| compound | symmetry | case | theory | remark | result | experiment |
|---|---|---|---|---|---|---|
| tetragonal ordered Hf0.5Zr0.5O2 | P-4m2, no. 115 | biaxially strained by +1% in the (110) plane, cell otherwise fixed | GW (G0W0 from PBE) | - | computed band gap 5.79 eV | - |
| tetragonal NdSb | I4/mmm, no. 139 | - | GGA-PBEsol | - | magnetic moment 0.00 μB per atom | NdSb (Fm-3m): saturation moment per atom = 1.405 μB (single crystal, in a saturating field, 1.8 K, high-field magnetization) |
| scheelite-type BiAsO4 | - | - | GGA-PBE | - | hole mass (harmonic mean over directions) 1.051 m_e | - |
| monoclinic Sr3FeTa2O9 | C2, no. 5 | - | r²SCAN | - | largest spin moment on one atom 3.650 μB | - |
| orthorhombic K2NiGaF7 | Imma, no. 74 | - | PBE+U | - | magnetic moment 0.00 μB per atom | - |
| tetragonal ordered Hf0.25Zr0.75O2 | P-4m2, no. 115 | +2.4% strain applied along the [110] axis | r²SCAN | - | lattice constant a 3.625 Å; lattice constant c 10.40 Å; density 7.053 g/cm³; mean distance to the nearest neighbour 2.078 Å; shortest distance from Zr to its first shell of neighbours 2.081 Å; longest distance from Zr to its first shell of neighbours 2.081 Å | - |
| rhombohedral NiF3 | R-3c, no. 167 | - | r²SCAN | - | largest spin moment on one atom 0.957 μB | - |
| V2AlC MAX phase | P6_3/mmc, no. 194 | +1% strain applied along the [0001] axis | revTPSS | - | density of states within about 0.2 eV of the Fermi level 0.555 states/eV per atom | - |
| tetragonal ZrNbN2 | P4/mmm, no. 123 | biaxially strained by -4.5% in the (001) plane, cell otherwise fixed | GGA-PBEsol | - | mean distance to the nearest neighbour 2.128 Å; shortest distance from Nb to its first shell of neighbours 2.128 Å; longest distance from Nb to its first shell of neighbours 2.227 Å | - |
| CsHgSbSe3 | Cmc21 | -1% biaxial strain in the (100) plane | LDA | - | electron effective mass 0.19 electron masses | - |
| trigonal MoPtS4 | P-3m1, no. 164 | -2% strain applied along the [0001] axis | PBE+D3(BJ) | - | computed band gap 0.00 eV | - |
| trigonal ScGe2SbTe5 | P3m1, no. 156 | +0.8% strain applied along the [1-100] axis | rev-vdW-DF2 | - | volume 29.3 Å³ per atom | - |
| rhombohedral PbBiSbSe4 | R3m, no. 160 | - | B3PW91 | doubtful: the step to a band edge, which was taken from another method's bands, may not hold here | computed band gap 0.37 eV | - |
| hexagonal WSiC2 | P6_3mc, no. 186 | - | PET-OMat-S (machine-learned potential) | - | volume 11.7 Å³ per atom | - |
| Ta2O5 | Pmmn | -1.5% biaxial strain in the (001) plane, other dimensions held | HSE06@PBE | - | computed band gap 4.19 eV | unstrained Ta2O5 (Amm2): band gap = 4.0 eV (powder, diffuse reflectance) |
| orthorhombic RbAuSe | Cmcm, no. 63 | - | WC+SOC | - | computed band gap 1.59 eV | - |
| orthorhombic KTiOSe | Pmm2, no. 25 | - | GGA-PBEsol | - | density 3.264 g/cm³; mean distance to the nearest neighbour 2.238 Å; lattice constant a 3.494 Å; lattice constant b 4.247 Å; lattice constant c 6.238 Å; mean distance from the K site to its 2 nearest neighbours 2.653 Å | - |
| hexagonal Mg3Y2In3 | P-6m2, no. 187 | - | GGA-PBEsol | - | lattice constant a 5.137 Å; lattice constant c 9.192 Å; density 4.705 g/cm³; mean distance to the nearest neighbour 2.996 Å | - |
| trigonal TiSiC2 | P3m1, no. 156 | (0001) biaxial strain, ε = -2.4% | GLLB-SC | - | computed band gap 1.67 eV | - |
| hexagonal Ta2ZrN3 | P-62m, no. 189 | - | PBE+rVV10L | - | density of states within about 0.2 eV of the Fermi level 0.248 states/eV per atom | - |
| MoSn2S2Se4 | P-3m1 | - | rev-vdW-DF2 | - | computed band gap 0.00 eV | - |
| AgAuB4C4 | P2/m | - | PET-MAD-S 1.6 (machine-learned potential) | - | lowest optical phonon at the zone centre (negative if imaginary) 26.99 cm⁻¹ | - |
| cubic NiCu2 | Fm-3m, no. 225 | - | MACE-MPA-0 (machine-learned potential) | - | formation energy 0.46 eV per atom | - |
| cotunnite-type BaI2 | - | - | GGA-PBE | - | volume 44.0 Å³ per atom | volume = 42.18 Å³/atom (diffraction) |
| orthorhombic Ca2MnF6 | Cmce, no. 64 | - | r²SCAN | - | magnetic moment 0.00 μB per atom | - |
| orthorhombic BaMgTe2O7 | Ama2, no. 40 | -1.5% strain applied along the [100] axis | GGA-PBEsol | - | hole mass (harmonic mean over directions) 1.564 m_e | - |
| orthorhombic Pt3Zn3Sb2 | Pmm2, no. 25 | - | GGA-PBEsol | - | longest distance from Zn to its first shell of neighbours 3.140 Å | - |
| antifluorite Li2Se | Fm-3m, no. 225 | - | GGA-PBE | - | lattice constant a 6.005 Å; density 2.848 g/cm³; mean distance to the nearest neighbour 2.600 Å; shortest distance from Se to its first shell of neighbours 2.600 Å; longest distance from Se to its first shell of neighbours 2.600 Å | a = 6.002 Å (antifluorite), density = 2.91 g/cm³ |
| monoclinic ordered TiSi0.625Ge0.375 | Cm, no. 8 | external pressure of 4 GPa | GGA-PBE | - | longest distance from Ti to its first shell of neighbours 3.272 Å; change in volume -2.894 % | - |
| ZnO | - | 2D sheet, biaxially strained in plane by +0.75% | PBE+D3 | - | ionization energy 4.25 eV | - |
| elpasolite Cs2NaScBr6 | Fm-3m | - | GGA-PBEsol | - | density 4.073 g/cm³; mean distance to the nearest neighbour 2.902 Å; lattice constant a 10.99 Å; mean distance from the Br site to its 2 nearest neighbours 2.747 Å | a = 11.07 Å (elpasolite (cubic K2NaAlF6 type), powder X-ray diffraction) |
| SrZn2Ge2 | I4/mmm | at 0.5 GPa | BLYP | - | density of states within about 0.2 eV of the Fermi level 0.252 states/eV per atom | - |